Calculated properties

* Ag₂O₃ (silver(III) oxide) (No. 43), (010) face, slab thickness = 12.9 Å: DFT (PBE) ionization energy 6.6 eV
* Al₆As₂PSb₃ (No. 8), (010) face, slab thickness = 12.5 Å: DFT (PBEsol) ionization energy 5.0 eV
* r-boron nitride (No. 160), atomically thin sheet, 4L: DFT-LDA (remark: doubtful) ionization energy 5.7 eV
* SnGeN2 (Ima2), (010) surface, 3.9 Å film: HSE06@PBE ionization energy 5.5 eV
* cuprite (copper(I) oxide), (111) face, slab thickness = 7.3 Å: DFT-LDA ionization energy 4.8 eV [experiment: ionisation energy 5.78 eV ((111) face, 90 K, 6 eV laser photoemission)]
* AlSb (aluminum antimonide), (110) face, slab thickness = 6.6 Å: r2SCAN meta-GGA ionization energy 5.2 eV [experiment: ionisation energy 5.15 eV (single crystal, (110) face, photoelectric threshold)]
* BeCdSn₂P₄ (No. 82), (100) face, slab thickness = 14.2 Å: HSE06@PBE ionization energy 5.0 eV
* BiSb₃Se₂Te₄ (No. 6), atomically thin sheet, 1 ML: rev-vdW-DF2 (remark: doubtful) ionization energy 4.2 eV
* molybdomenite (lead selenite), (001) face, slab thickness = 6.4 Å: DFT (PBE) ionization energy 6.0 eV
* In₂Al₂PAs₃ (No. 8), (010) face, slab thickness = 10.3 Å: DFT (PBEsol) ionization energy 5.2 eV
* HgTe, (110) film, about 14 Å thick: HSE06@PBE ionization energy 5.3 eV
* SnSb₂Te₄ (No. 166), atomically thin sheet, 2L: DFT-LDA ionization energy 4.8 eV
* zinc-blende AlAs (F-43m), (110) surface, 12.2 Å film: PBE0@PBE ionization energy 6.1 eV [experiment: AlAs (F-43m): ionisation energy 6 eV]
* LiSbO₃ (lithium antimonate) (No. 148), (112̄0) face, slab thickness = 10.4 Å: r2SCAN+D3(BJ) ionization energy 7.6 eV
* O3-type NaCrS2 (R-3m), (11-20) surface, 7.1 Å film: DFT (PBEsol) ionization energy 4.0 eV
* Sn₂GeSi (No. 156), (112̄0) face, 6.4 Å thick hydrogen-passivated film: DFT (PBEsol) ionization energy 4.9 eV
* Sn₂SSe (No. 31), (100) face, slab thickness = 8.2 Å: HSE06 hybrid DFT ionization energy 5.5 eV
* rocksalt rubidium hydride (No. 225), (110) face, slab thickness = 12.6 Å: HSE06@PBE ionization energy 3.9 eV
* Pb₂SSe (No. 31), (100) face, slab thickness = 8.6 Å: r2SCAN meta-GGA ionization energy 4.7 eV
* antifluorite lithium sulfide, (111) face, slab thickness = 13.2 Å: DFT (PBEsol) ionization energy 4.7 eV
* α-PbF2 (Pnma), (010) surface, 3.9 Å film: DFT (PBE) ionization energy 6.5 eV
* Ge₃SSeTe (No. 8), (010) face, slab thickness = 4.0 Å: DFT (PBE) ionization energy 5.0 eV
* Ga3PAs2 (Imm2), (100) surface, 5.9 Å film: HSE03 ionization energy 5.4 eV
* InGaN2 (P3m1), (11-20) surface, 8.4 Å film: DFT (PBEsol) ionization energy 5.4 eV
* Cd₂Hg₂ZnTe₅ (No. 160), (112̄0) face, slab thickness = 4.6 Å: DFT-LDA ionization energy 5.5 eV
* PbSn₃O₄ (No. 25), atomically thin sheet, 1 ML: HSE06@PBE (remark: doubtful) ionization energy 5.9 eV
* Ge2Si3 (C2/m), (001) surface, 5.3 Å film, hydrogen-capped: DFT-LDA ionization energy 5.4 eV
* Hf4TiSe10 (C2/m), sheet, 2 layers: r2SCAN+D3(BJ) ionization energy 5.8 eV
* Li2LuCl5 (I4/m), (100) surface, 8.1 Å film: HSE06@PBE ionization energy 8.5 eV
* chalcopyrite lithium indium selenide, (110) face, slab thickness = 4.2 Å: revTPSS ionization energy 6.0 eV
* GaP (gallium phosphide), (110) face, slab thickness = 9.6 Å: SCAN ionization energy 5.6 eV [experiment: ionisation energy 5.98 eV (single crystal, (110) face, 1x1 surface)]
* α-lithium aluminum oxide, (112̄0) face, slab thickness = 8.5 Å: DFT (PBE) ionization energy 5.9 eV